Calculated properties

| crystal | symmetry | system | method | result | observed |
|---|---|---|---|---|---|
| Al | Im$\bar{3}$m | - | r2SCAN+rVV10 | mean atomic volume 16 A^3/atom | Al (Fm-3m): volume 16.60 Å³/atom (diffraction) |
| WMo2ReS8 | Cm, #8 | uniaxial strain ∥ [010]: -4.5% | r2SCAN+D3(BJ) | DOS within ~0.4 eV of E$_{F}$ 0.194 states/eV per atom; energy relative to the unstrained structure 23.41 meV per atom; uniaxial tensile stress (negative in compression) -10.03 GPa | - |
| BaSrTi2O6 | P4/mmm | +1.2% biaxial strain in the (110) plane | rigid-ion Morse (force field) | energy relative to the unstrained structure 2.418 meV per atom; mean in-plane stress σ$_{∥}$ (positive = tensile) 2.544 GPa | - |
| Mg$_{2}$O$_{6}$SiTi | R$\bar{3}$ | R$\bar{3}$ ordered phase, 0% dissimilar pairs | GGA-PBEsol | ΔH$_{f}$ -2.9 eV atom⁻¹ | - |